We ran PET-OMat-S (machine-learned potential) on OZn [P63mc] and found that its lowest ω_opt(Γ) (< 0 if imaginary) is 30.99 cm⁻¹.
When CaAg4P2 [Cmmm] (at 10 GPa) is calculated with LDA, the volume per atom is 15.9 Å³ per atom.
When AgBaSc2Zn [I4mm] is calculated with PBEsol, the lowest ω_opt(Γ) (< 0 if imaginary) is 81.54 cm⁻¹.
We ran PET-OMAD-S (machine-learned potential) on GaPt2SbZr2 [I-42d] (+2.4% [110] uniaxial strain, lateral dimensions fixed) and found that its E_strain is 8.211 meV/atom and its uniaxial stress σ (positive in tension) is 5.273 GPa.
We ran MACE-MPA-0 (machine-learned potential) on KLiNb2O6 [R3m] and found that its lowest ω_opt(Γ) (< 0 if imaginary) is -33.67 cm⁻¹.
When FeGaMnNi [F-43m] is calculated with PBEsol, the lattice parameter along the a axis is 5.666 angstrom, the theoretical density is 8.736 g/cm³ and the average nearest-neighbour interatomic distance is 2.453 angstrom. As measured, it has a = 5.799 Å (powder X-ray diffraction).
We ran SevenNet-0 (machine-learned potential) on KTaO3 [Pm-3m] (+5.4% shear strain between [001] and [110]) and found that its E_strain is 10.61 meV/atom and its tangential stress is 4.848 GPa.
When NbSbTa2 [Ama2] is calculated with r²SCAN, the intrinsic resistivity at 300 K is 65.3 micro-ohm cm.
We ran r2SCAN+D3(BJ) on Cl2HLa [R3m] (remark: doubtful) and found that its directionally averaged hole effective mass (harmonic mean) is 2.037 m_e.
When Bi2Pd [Cmce] is calculated with PBEsol, the density of states within about 0.2 eV of the Fermi energy is 0.461 states/eV per atom.
When TiGaB [P-6m2] (+0.5% biaxial strain in the (0001) plane) is calculated with MACE-MPA-0 (machine-learned potential), the E_strain is 0.907 meV/atom and the mean in-plane normal stress in the tension-positive convention is 2.350 GPa.
We ran PBEsol on Cs2Li2Te4Ti [C222] and found that its directionally averaged hole effective mass (harmonic mean) is 0.643 m_e, its isotropic shear modulus μ (Hill approximation) is 8.95 GPa, its Hill Young's modulus EH is 22.29 GPa, its Poisson's ratio (Voigt–Reuss–Hill average) is 0.246 and its longitudinal sound velocity vl (polycrystalline) is 2.457 km/s.
We ran GW (G₀W₀@r2SCAN) on O9SnSr3Ti2 [P-3m1] (-1.2% uniaxial deformation along [11-20]) and found that its theoretical minimum direct band gap is 4.543 eV.
We ran TM on CdIn2GeO6 [R-3] and found that its directionally averaged hole effective mass (harmonic mean) is 1.665 m_e.
When Al2AsO8P [Cmmm] (constrained to the Al2PSbO8 lattice) is calculated with r²SCAN, the lowest ω_opt(Γ) (< 0 if imaginary) is 204.4 cm⁻¹, the direction-averaged optical dielectric constant is 3.775 and the zero-frequency electronic refractive index (directional average) is 1.943.
When AgLaPbSeTe2 [Cmcm] is calculated with CAM-B3LYP, the theoretical bandgap is 4.28 eV.